Q: What does rigid-ion Morse (force field) give for Cu2BaO2 in I4_1/amd (-1.5% biaxial strain in the (110) plane) (remark: doubtful: it relaxed to a cell whose proportions differ from the given one's by over 8%)?
A: The average volume per atom is 15.9 Å³ per atom.
Experiment gives unstrained Cu2BaO2 (I41/amd) a volume of 16.48 Å³/atom (diffraction).

Q: What does OFR2 give for SnZn7 in Fm-3m?
A: The density of states within about 0.2 eV of the Fermi energy is 0.298 states/eV per atom.

Task: estimate the HSE06 hybrid DFT result for VNbY2O8 in I-4m2.
Answer: formation energy from the elements -3.24 eV per atom

Task: estimate the vdW-DF2 result for Bi3ScSb2S9 in P3m1.
Answer: mh* (harmonic average over directions) 1.543 m₀